Computed values

DSH gives rhombohedral CaSc₂TiO₆ (space group R-3) (lattice fixed to that of CaSc₂HfO₆) a theoretical band gap E_g of 6.77 eV. DFT (LDA) gives tetragonal CdRu₂Al₃ (space group P4/mmm) a theoretical band gap E_g of 0.00 eV. hybrid DFT (HSE06) gives orthorhombic ordered InTe₀.₅S₀.₅ (space group Pmn2₁) (under uniaxial strain of +2.4% in the [001] direction, other dimensions fixed) (remark: doubtful: the k-points may have missed a band edge, or a crossing of bands) a theoretical band gap E_g of 1.18 eV. r2SCAN+D3(BJ) gives tetragonal Ga₄SiGeSe₂ (space group I-4) a theoretical band gap E_g of 1.26 eV. rSCAN predicts that orthorhombic ordered HfBr₂.₅Cl₀.₅ (space group Amm2) has a theoretical band gap E_g of 0.20 eV. DSH gives rhombohedral K₂PbSe₂O₈ (space group R-3m) a theoretical band gap E_g of 7.17 eV. hybrid DFT (HSE06) gives rhombohedral LaScIn₂O₆ (space group R-3) a theoretical band gap E_g of 4.42 eV. HSE12 predicts that tetragonal TiNiPt₅ (space group P4/mmm) has a theoretical band gap E_g of 0.00 eV. B3LYP predicts that trigonal W₃MoS₅Se₃ (space group P3m1) (uniaxial [11-20] strain of +0.8%) has a theoretical band gap E_g of 1.41 eV. hybrid DFT (HSE06) gives rhombohedral In₂Ga₅N₆Sb (space group R3m) a theoretical band gap E_g of 0.00 eV. DFT-PBEsol predicts that Ta3W2 (space group I4/mmm) has a theoretical band gap E_g of 0.00 eV. evGW0@PBEsol predicts that rhombohedral ordered Ga₀.₂₅Al₀.₇₅N (space group R3m) (at a pressure of 8 GPa) has a theoretical band gap E_g of 4.26 eV. As measured, Ga0.25Al0.75N (alloy, wurtzite, P63mc) has a band gap of 5.25 eV (film, 300 K, deep-UV photoluminescence). MS-B86bl gives orthorhombic InGa₂AlSb₄ (space group Amm2) (-3% (100) biaxial strain) a theoretical band gap E_g of 0.15 eV. LC-ωPBE predicts that tetragonal Ga₄GeSb₂Te (space group I-42m) has a theoretical band gap E_g of 4.80 eV. DD-PBE0 predicts that monoclinic SnPbGe₄S₂Te₄ (space group Cm) (+1.5% (001) biaxial strain) has a theoretical band gap E_g of 0.58 eV. evGW0@r2SCAN predicts that trigonal HfSSe (space group P3m1) (at a pressure of 6 GPa) has a theoretical band gap E_g of 0.88 eV. r2SCAN+SOC gives CaIrZn (space group Imma) a theoretical band gap E_g of 0.00 eV. DFT (r2SCAN) predicts that tetragonal Zr₂ZnAl (space group I4/mmm) has a theoretical band gap E_g of 0.00 eV. hybrid DFT (HSE06) predicts that fluorite-type PtSn2 (space group Fm-3m) (+1% biaxial strain in the (111) plane) has a theoretical band gap E_g of 0.00 eV. hybrid DFT (HSE06) predicts that MgBe2SeS2 (space group Cc) has a theoretical band gap E_g of 3.80 eV. DFT (r2SCAN) gives tetragonal Pt₅Au (space group P4/mmm) (-1.2% (001) biaxial strain) a theoretical band gap E_g of 0.00 eV. HISS predicts that cassiterite (stannic oxide) (+1.2% shear, axes [001] and [110]) has a theoretical band gap E_g of 4.39 eV. Experimentally, unstrained SnO2 (tetragonal, P42/mnm) has a band gap of 3.54 eV (300 K). r2SCAN+rVV10 gives monoclinic V₄C₃ (space group C2/m) a theoretical band gap E_g of 0.00 eV. vdW-DF3-opt2 predicts that P8Se3S (space group Cm) has a theoretical band gap E_g of 0.23 eV. DFT (r2SCAN) predicts that trigonal ScAl₅N₆ (space group P3m1) (-1.5% (0001) biaxial strain) has a theoretical band gap E_g of 3.33 eV. hybrid DFT (HSE06) gives cubic perovskite MgTlF₃ (at a pressure of 2 GPa) a theoretical band gap E_g of 5.21 eV. hybrid DFT (HSE06) predicts that tetragonal MgAl₂GeN₄ (space group I-42m) (biaxially strained by +3% in the (100) plane, cell otherwise fixed) has a theoretical band gap E_g of 4.12 eV. hybrid DFT (HSE06) gives tetragonal ordered Sr₀.₅Ca₀.₅S (space group P4/mmm) a theoretical band gap E_g of 3.40 eV. r2SCANh gives InAl3P3As (space group P3m1) a theoretical band gap E_g of 2.24 eV. r2SCAN+rVV10 predicts that rhombohedral graphite (carbon) (-1.6% (0001) biaxial strain) has a theoretical band gap E_g of 0.00 eV. Measurements on unstrained C (diamond, Fd-3m) find a band gap of 5.45 eV (298 K). hybrid DFT (HSE06) predicts that CuAu-type copper indium ditelluride has a theoretical band gap E_g of 0.83 eV. Experiment gives CuInTe2 (chalcopyrite, I-42d) a band gap of 0.95 eV (298 K). vdW-DF-cx gives tetragonal MgZnGeS₄ (space group I-4) a theoretical band gap E_g of 2.21 eV.